Simulation summary

Crystal; Space group; System; Functional; Remark; Result; measured
Mn2Co3Tl; Cmmm; in the Mn2Co3Al lattice; r²SCAN; -; lowest optical phonon at the zone centre (negative if imaginary) 87.43 cm⁻¹; -
LaLu4AgS8; R3m; -; LAK; doubtful: it includes the strain energy of another functional's geometry; energy of formation -2.12 eV/atom; -
CrB-type ZrSi; -; -; GGA-PBEsol; -; "electron-phonon coupling constant λ 0.153; electrons' mean free path at 300 K 20.53 nm"; -
Ni2CuGa; P4/mmm; +6.75% shear strain between [110] and [001]; HSEsol; -; "density of states within about 0.2 eV of the Fermi level 0.214 states/eV per atom; energy relative to the unstrained cell 19.68 meV/atom; shear stress 8.406 GPa"; -
ordered Mg0.5Zn0.5O; P-4m2; under biaxial strain of +2% in the (001) plane; SCAN; -; calculated smallest direct gap 2.216 eV; Mg0.5Zn0.5O (alloy, P63mc): band gap = 4.5 eV (film)
Cu2SnBr6; R-3; -; LDA; -; energy of formation -0.75 eV/atom; -
PN2Cl5; P1; -; rVV10; -; energy of formation -0.54 eV/atom; -
LiYI4; C2/m; -; HSE06+D3; -; lowest optical phonon at the zone centre (negative if imaginary) 43.55 cm⁻¹; -
Ti4CN3; I4/mmm; -; r²SCAN; doubtful: two programs disagree under PBEsol; energy of formation -1.76 eV/atom; -
CsLiZrF6; P312; -; LDA; doubtful: it includes the strain energy of another functional's geometry; energy of formation -3.59 eV/atom; -
ordered LiInSe1.5Te0.5; C2; -; r²SCAN; without LO-TO splitting; top optical phonon 336 cm-1; -
ordered Ba0.5Ca0.5ZnSi; P-3m1; in the BaCaZn2Ge2 lattice; HSEsol; without LO-TO splitting; top optical phonon 286 cm-1; -